First-principles data

| crystal | space group | system | experiment | functional | remark | result |
|---|---|---|---|---|---|---|
| Mg₂CdSc₆Hg₃ | Cmmm | - | - | PET-OMat-S (machine-learned potential) | - | Hill shear modulus 32.58 GPa; modulus of elasticity (Hill average) 83.52 GPa; isotropic Poisson ratio (VRH) 0.282; polycrystalline longitudinal sound velocity 4.084 km s⁻¹; transverse sound velocity vt of the polycrystalline aggregate 2.251 km s⁻¹; elastic Debye temperature θD 265.6 K |
| BaSrZnCd₃Al₂Si₂ | P1 | - | - | PET-OMAD-S (machine-learned potential) | - | Hill shear modulus 38.33 GPa; modulus of elasticity (Hill average) 93.51 GPa; frequency of the highest optical mode at Γ in the computed cell 365.5 cm⁻¹; mixing enthalpy with respect to C2 Sr₂ZnCd₃Al₂Si₂ and C2 Ba₂ZnCd₃Al₂Si₂ 2.758 meV per atom; isotropic Poisson ratio (VRH) 0.220; polycrystalline longitudinal sound velocity 4.408 km s⁻¹ |
| Ba₂HfPtO₆ | Fm3̄m | - | - | DFT-PBEsol | - | Hill shear modulus 98.94 GPa; modulus of elasticity (Hill average) 250.7 GPa; frequency of the highest optical mode at Γ in the computed cell 789.3 cm⁻¹; isotropic Poisson ratio (VRH) 0.267; polycrystalline longitudinal sound velocity 5.824 km s⁻¹; transverse sound velocity vt of the polycrystalline aggregate 3.284 km s⁻¹ |
| magnesium hexafluorostannate (MgSnF₆) | Fm3̄m | - | - | DFT-PBEsol | - | Hill shear modulus 38.27 GPa; modulus of elasticity (Hill average) 98.81 GPa; C11 193.4 GPa; C12 21.53 GPa; C44 20.71 GPa |
| half-Heusler TiPtGe | F-43m | - | - | DFT-r2SCAN | - | Hill shear modulus 67.46 GPa; modulus of elasticity (Hill average) 178.5 GPa; C11 227.6 GPa; C12 138.2 GPa; C44 88.96 GPa; isotropic Poisson ratio (VRH) 0.323 |
| Sc₃CPb | Pm3̄m | - | - | PET-OMAD-S (machine-learned potential) | - | Hill shear modulus 78.74 GPa; modulus of elasticity (Hill average) 186.1 GPa; C11 219.7 GPa; C12 36.16 GPa; C44 71.07 GPa; isotropic Poisson ratio (VRH) 0.181 |
| Ta₂Nb₂Co₄SiGe₃ | I4̄2m | - | - | PET-OMat-S (machine-learned potential) | - | Hill shear modulus 93.73 GPa; modulus of elasticity (Hill average) 241.1 GPa; frequency of the highest optical mode at Γ in the computed cell 335.6 cm⁻¹; mixing enthalpy with respect to P4̄m2 TaNbCo₂Si₂ and P4̄m2 TaNbCo₂Ge₂ -0.952 meV per atom; isotropic Poisson ratio (VRH) 0.286; polycrystalline longitudinal sound velocity 5.814 km s⁻¹ |
| MoIr₂Al | P4/mmm | - | - | PET-OMAD-S (machine-learned potential) | - | Hill shear modulus 153.1 GPa; modulus of elasticity (Hill average) 386.1 GPa; C11 507.2 GPa; C12 119.4 GPa; C13 197.9 GPa; C33 380.7 GPa |
| CsAlH₂ | Cmcm | - | - | PET-OMat-S (machine-learned potential) | - | Hill shear modulus 8.05 GPa; modulus of elasticity (Hill average) 20.56 GPa; isotropic Poisson ratio (VRH) 0.278; polycrystalline longitudinal sound velocity 3.073 km s⁻¹; transverse sound velocity vt of the polycrystalline aggregate 1.705 km s⁻¹; elastic Debye temperature θD 195.3 K |
| ScGaCu₂O₄ | P6̄m2 | m/n superlattice, m = 2, n = 2 | - | DFT-PBEsol | - | Hill shear modulus 49.92 GPa; modulus of elasticity (Hill average) 135.1 GPa; isotropic Poisson ratio (VRH) 0.353; polycrystalline longitudinal sound velocity 6.397 km s⁻¹; transverse sound velocity vt of the polycrystalline aggregate 3.046 km s⁻¹; elastic Debye temperature θD 448.1 K |
| Pt3Au6ZnHg2 | Cmm2 | - | - | PET-OMat-S (machine-learned potential) | - | Hill shear modulus 17.98 GPa; modulus of elasticity (Hill average) 51.47 GPa; frequency of the highest optical mode at Γ in the computed cell 153.9 cm⁻¹; mixing enthalpy with respect to P4mm PtAu₂Zn and P4mm PtAu₂Hg 13.69 meV per atom; isotropic Poisson ratio (VRH) 0.431; polycrystalline longitudinal sound velocity 2.917 km s⁻¹ |
| LiBa₂NbO₆ | Fm3̄m | - | - | SOGGA | - | Hill shear modulus 32.49 GPa; modulus of elasticity (Hill average) 86.89 GPa; C11 125.8 GPa; C12 70.38 GPa; C44 36.13 GPa; isotropic Poisson ratio (VRH) 0.337 |
| Pd₂Cu₃In | P6̄2m | - | - | PET-MAD-S 1.6 (machine-learned potential) | - | Hill shear modulus 40.04 GPa; modulus of elasticity (Hill average) 105.8 GPa; C11 145.4 GPa; C12 79.05 GPa; C13 58.64 GPa; C33 204.6 GPa |
| MgZn₂Cd₃Se₃Te₃ | Cm | - | - | DFT-PBEsol | - | Hill shear modulus 16.71 GPa; modulus of elasticity (Hill average) 44.74 GPa; frequency of the highest optical mode at Γ in the computed cell 238.2 cm⁻¹; mixing enthalpy with respect to R3m MgCdSeTe and R3m ZnCdSeTe -0.381 meV per atom; isotropic Poisson ratio (VRH) 0.339; polycrystalline longitudinal sound velocity 3.575 km s⁻¹ |
| Sr3Mg2As4 | C2/m | - | - | PET-OMat-S (machine-learned potential) | - | Hill shear modulus 26.24 GPa; modulus of elasticity (Hill average) 64.89 GPa; frequency of the highest optical mode at Γ in the computed cell 272.2 cm⁻¹; isotropic Poisson ratio (VRH) 0.236; polycrystalline longitudinal sound velocity 4.265 km s⁻¹; transverse sound velocity vt of the polycrystalline aggregate 2.506 km s⁻¹ |
| SrLiZn | P4/nmm | - | - | PET-OMat-S (machine-learned potential) | - | Hill shear modulus 9.40 GPa; modulus of elasticity (Hill average) 24.46 GPa; C11 29.81 GPa; C12 20.29 GPa; C13 15.63 GPa; C33 24.56 GPa |
| Y₂Ni₂GeSi | P6̄m2 | - | - | PET-OMat-S (machine-learned potential) | - | Hill shear modulus 28.20 GPa; modulus of elasticity (Hill average) 76.15 GPa; C11 171.8 GPa; C12 90.06 GPa; C13 89.06 GPa; C33 73.09 GPa |
| niobia (Nb₂O₅) | C2/m | - | Nb2O5 (P2/m): shear modulus = 58.5 GPa (polycrystal, 295 K, sonic resonance); Nb2O5 (phase not stated): Young's modulus = 180 GPa (298 K) | DFT-r2SCAN | doubtful: a label or description may not fit the structure that was computed | Hill shear modulus 24.84 GPa; modulus of elasticity (Hill average) 65.89 GPa |
| TeAsF | P3m1 | - | - | PET-MAD-S 1.6+D3(BJ) (machine-learned potential) | doubtful: it relaxed to a cell whose proportions differ from the given one's by over 8% | Hill shear modulus 20.88 GPa; modulus of elasticity (Hill average) 54.34 GPa; C11 103.5 GPa; C12 49.18 GPa; C13 31.36 GPa; C33 40.10 GPa |
| Fe2Ni3Pd | P4/mmm | - | - | EAM (force field) | doubtful: it relaxed to a cell whose proportions differ from the given one's by over 8% | Hill shear modulus 31.69 GPa; modulus of elasticity (Hill average) 88.39 GPa; C11 189.9 GPa; C12 90.01 GPa; C13 139.0 GPa; C33 139.8 GPa |
| Ca₂ZnO₃ | Immm | - | - | SevenNet-l3i5 (machine-learned potential) | - | Hill shear modulus 47.01 GPa; modulus of elasticity (Hill average) 121.6 GPa; isotropic Poisson ratio (VRH) 0.293; polycrystalline longitudinal sound velocity 6.286 km s⁻¹; transverse sound velocity vt of the polycrystalline aggregate 3.401 km s⁻¹; elastic Debye temperature θD 478.4 K |
| LiGeAs | R3̄m | - | - | rVV10 | - | Hill shear modulus 26.43 GPa; modulus of elasticity (Hill average) 64.66 GPa; C11 86.04 GPa; C12 30.80 GPa; C13 18.85 GPa; C33 53.95 GPa |
| AlB₄N₅ | I4̄m2 | - | - | DFT-PBEsol | - | Hill shear modulus 267.9 GPa; modulus of elasticity (Hill average) 633.3 GPa; C11 771.5 GPa; C12 36.35 GPa; C13 173.6 GPa |
| SnGeTe4 | P-42c | - | - | PET-MAD-S 1.6 (machine-learned potential) | - | Hill shear modulus 9.29 GPa; modulus of elasticity (Hill average) 24.03 GPa; C11 29.23 GPa; C12 7.52 GPa; C13 20.42 GPa; C33 32.02 GPa |
| RuAu | P3̄m1 | - | - | PET-OMAD-S (machine-learned potential) | - | Hill shear modulus 68.89 GPa; modulus of elasticity (Hill average) 186.5 GPa; C11 374.8 GPa; C12 185.9 GPa; C13 132.0 GPa; C33 292.9 GPa |
| In₇Sn₃ | C2/m | - | - | SevenNet-0 (machine-learned potential) | doubtful: it relaxed to a cell whose proportions differ from the given one's by over 8% | Hill shear modulus 2.45 GPa; modulus of elasticity (Hill average) 7.16 GPa; isotropic Poisson ratio (VRH) 0.464; polycrystalline longitudinal sound velocity 2.284 km s⁻¹; transverse sound velocity vt of the polycrystalline aggregate 0.594 km s⁻¹; elastic Debye temperature θD 66.63 K |
| Ta₂VCrCo₂ | C2/m | - | - | PET-OMat-S (machine-learned potential) | - | Hill shear modulus 80.28 GPa; modulus of elasticity (Hill average) 212.9 GPa; isotropic Poisson ratio (VRH) 0.326; polycrystalline longitudinal sound velocity 5.109 km s⁻¹; transverse sound velocity vt of the polycrystalline aggregate 2.595 km s⁻¹; elastic Debye temperature θD 363.4 K |
| GdFClI | R3m | - | - | rVV10 | - | Hill shear modulus 15.59 GPa; modulus of elasticity (Hill average) 40.48 GPa; C11 96.71 GPa; C12 45.65 GPa; C13 11.50 GPa; C33 31.88 GPa |
| Al3GaGeAs2Se | Cm | - | - | MACE-MPA-0+D3(BJ) (machine-learned potential) | - | Hill shear modulus 29.91 GPa; modulus of elasticity (Hill average) 79.20 GPa; frequency of the highest optical mode at Γ in the computed cell 355.3 cm⁻¹; mixing enthalpy with respect to I4̄2m Ga₄GeAs₂Se and I4̄2m Al₄GeAs₂Se -2.832 meV per atom; isotropic Poisson ratio (VRH) 0.324; polycrystalline longitudinal sound velocity 5.315 km s⁻¹ |
| Cu₂InAlSSe₃ | P1 | - | - | MACE-MPA-0+D3(BJ) (machine-learned potential) | - | Hill shear modulus 22.43 GPa; modulus of elasticity (Hill average) 60.59 GPa; isotropic Poisson ratio (VRH) 0.351; polycrystalline longitudinal sound velocity 4.384 km s⁻¹; transverse sound velocity vt of the polycrystalline aggregate 2.103 km s⁻¹; elastic Debye temperature θD 251.2 K |
| Mg₆TaNbN₆ | Amm2 | - | - | DFT-r2SCAN | - | Hill shear modulus 54.25 GPa; modulus of elasticity (Hill average) 139.7 GPa; frequency of the highest optical mode at Γ in the computed cell 853.8 cm⁻¹; mixing enthalpy with respect to Cmcm Mg₃TaN₃ and Cmcm Mg₃NbN₃ 0.039 meV per atom; isotropic Poisson ratio (VRH) 0.287; polycrystalline longitudinal sound velocity 6.314 km s⁻¹ |
| SrMgAl₄ | P6/mmm | - | - | PET-MAD-S 1.6 (machine-learned potential) | - | Hill shear modulus 27.84 GPa; modulus of elasticity (Hill average) 69.43 GPa; C11 93.79 GPa; C12 40.95 GPa; C13 18.78 GPa; C33 75.28 GPa |